Simulation summary

Ru2SeS3 (space group R-3, #148), temperature: 300; Boltzmann equation in r2SCAN+rVV10; BTE-calculated mean phonon thermal conductivity κph at 300 K using the r²SCAN functional 18.48 W/m·K; 300 K lattice thermal conductivity (LTC) in the lowest-κ direction from r2SCAN Boltzmann transport calculations 17.00 W/m·K; κL anisotropy (max/min) at 300 K from the r²SCAN phonon BTE 1.13; mean ratio of phonon line width to phonon frequency at 300 K (DFT-BTE, r2SCAN) 0.40 %; coherence fraction κC/(κP + κC) at 300 K from r2SCAN BTE calculations 1.23 %
Cu2ZnMn3O8 (space group P4332); r2SCAN+U; incompressibility 168 GPa
LuYO2(O2) (space group Cm, #8); DFT-r2SCAN; largest eigenvalue of κ_lat (r2SCAN, phonon BTE, T = 300 K) 17.88 W/m·K
PtS (space group P42/m); DFT-r2SCAN; ρ_calc 10.96 g/cm3; signed distance to the hull of all other phases (positive above) 36 meV per atom; E_coh per atom 4.83 eV per atom [experiment: PtS (P42/mmc): density 10.25 g/cm³, cohesive energy 921 kJ/mol (heats of formation)]
Fe8Co2Ga (space group C2/m), (001) surface; DFT-r2SCAN; WF 4.01 eV
BaFe(PO4)F2 (space group P21/c, #14); r2SCAN+U; shear modulus μ 44 GPa; Young's modulus E 113 GPa
BiTeBr (space group P3m1, #156); r2SCAN+D4; incompressibility 20 GPa [experiment: bulk modulus 22 GPa (ordered layered BiTeI-type, P3m1, powder, 300 K, high-pressure X-ray diffraction)]
Zr3C2N (space group P-3m1, #164); DFT-r2SCAN; E_form -1.37 eV per atom
SrRu2O6 (space group P-31m); HSE06, on the structure from r2SCAN, of the electrons alone, at long wavelengths; birefringence 0.974; n 2.522
Sc4GeS3 (space group Cmmm), spin-orbit: if heavy; phonons alone in r2SCAN, at 300 K; phonon contribution to the electrical resistivity at 300 K at the r2SCAN level, with any spin-orbit coupling (SOC) correction included 22.41 micro-ohm cm; electron MFP at 300 K (r²SCAN, incl. SOC correction if any) 7.2 nm
Zr5Ge3 (space group P63/mcm, #193); r2SCAN, for the best-conducting or the mean polarisation (remark: above a zero of ε1 at 1.20 eV that is too damped to count); lowest plasmon energy for the electric field along the most conductive direction or averaged over directions 17.59 eV
CoPtSn4 (space group P4/mmm); r2SCAN, with independent particles; imaginary refractive index k of the film at 193 nm 2.43; 193 nm refractive index (RI) of the film 1.15; thickness for OD 3 at 193 nm 46 nm